Computed values

Ta5S8 in C2/m, +0.8% biaxial strain in the (100) plane
functional: r2SCAN+D3(BJ)
mean atomic volume: 18.1 Å³/atom

tetragonal Sb2InSn in P4/mmm
functional: PBEsol+D3(BJ)-ATM+SOC
mean atomic volume: 26.8 Å³/atom

cubic LaPd5 in F-43m
functional: hybrid DFT (HSE06)
mean atomic volume: 18.1 Å³/atom
observed: LaPd5 (P6/mmm): volume 17.97 Å³/atom (diffraction)

tetragonal Ba2RuNbO6 in P4/mmm, P4/mmm site ordering, fraction of unlike pairs = 67%
functional: DFT (PBEsol)
remark: doubtful
mean atomic volume: 13.1 Å³/atom

TiNi4Au in F-43m
functional: DFT (r2SCAN)
mean atomic volume: 12.2 Å³/atom

C5H3ClN2O2 in P1
functional: r2SCAN+D3(BJ)
mean atomic volume: 11.2 Å³/atom
observed: volume 11.50 Å³/atom (100 K, diffraction)

NiMoF6 in R-3
functional: DFT (r2SCAN)
mean atomic volume: 12.6 Å³/atom

tetragonal YMnFeGe2 in I-4m2, -0.75% isotropic strain within the (001) plane
functional: DFT (PBEsol)
mean atomic volume: 15.7 Å³/atom

hexagonal Hf2ZrW3N6 in P-62m
functional: MS-B86bl
mean atomic volume: 11.0 Å³/atom

monoclinic CI3F3Si in C2/m
functional: rVV10
mean atomic volume: 27.8 Å³/atom

C14H10N4O4 in P-1, at 1 GPa
functional: HSE06+D3
mean atomic volume: 9.8 Å³/atom
observed: C14H10N4O4 (P-1) at ambient pressure: volume 10.53 Å³/atom (298 K, diffraction)

trigonal Hf3Ta2WN6 in P3m1
functional: SOGGA
mean atomic volume: 10.7 Å³/atom

trigonal Sn2ZnSb2 in P3m1
functional: PET-MAD-S 1.6 (machine-learned potential)
mean atomic volume: 29.3 Å³/atom

trigonal TeAs2 in P-3m1
functional: PET-MAD-S 1.6+D3(BJ) (machine-learned potential)
mean atomic volume: 25.4 Å³/atom

PSF3 in Pmn21
functional: r2SCAN+D3(BJ)
mean atomic volume: 17.6 Å³/atom

orthorhombic SrLi2Pd in Cmcm
functional: SOGGA
mean atomic volume: 22.6 Å³/atom

orthorhombic B4AlP3As2 in Imm2
functional: MS0
mean atomic volume: 14.1 Å³/atom

rhombohedral Li2HCl in R-3m, +3% isotropic strain within the (0001) plane
functional: vdW-DF-cx
mean atomic volume: 13.9 Å³/atom

C8H24Ga2N2 in P21/c
functional: HSE06+D3
mean atomic volume: 8.9 Å³/atom

monoclinic ordered Ta0.5Nb0.5Ir5 in C2/m
functional: hybrid DFT (HSE06)
mean atomic volume: 14.5 Å³/atom

tetragonal Ta12Cu3Ni in I4/mmm
functional: DFT (PBEsol)
mean atomic volume: 16.1 Å³/atom

orthorhombic Sc3Nb3Rh4In6 in Amm2
functional: GAM
mean atomic volume: 19.5 Å³/atom

monoclinic Sc3Au2Zn4 in C2/m
functional: DFT (PBEsol)
mean atomic volume: 17.1 Å³/atom

1T-TaS2 in P-3m1, -2.25% uniaxial strain along [11-20]
functional: r2SCAN+D3(BJ)
mean atomic volume: 19.1 Å³/atom
observed: unstrained TaS2 (Fmm2): volume 35.06 Å³/atom (diffraction)